DFT results

Compound & Space group & Theory & Cell volume per atom [Å³ per atom] & measured \\
\hline
orthorhombic CuSCN & Pbca & HSEsol & 16.2 & volume 16.53 Å³/atom (diffraction) \\
cubic BaSnO$_3$ & - & BEEF-vdW & 14.7 & volume 13.87 Å³/atom (diffraction) \\
L12 FePd$_3$ & Pm$\bar{3}$m & DFT-PBEsol & 14.0 & - \\
hexagonal Lu$_5$Sn$_3$ & P6$_3$/mcm & r²SCAN+rVV10 & 25.8 & - \\
orthorhombic Cs$_2$CuNbSe$_4$ & Fddd & DFT-r2SCAN & 34.5 & volume 33.39 Å³/atom (293 K, diffraction) \\
Fe2MnSi & Fm-3m & AM05 & 10.5 & volume 10.92 Å³/atom (diffraction) \\
CoSn-type RhPb & - & vdW-DF3-opt2 & 21.1 & volume 20.61 Å³/atom (diffraction) \\
orthorhombic TlHgCl$_3$ & Pnma & DFT-PBEsol & 27.3 & - \\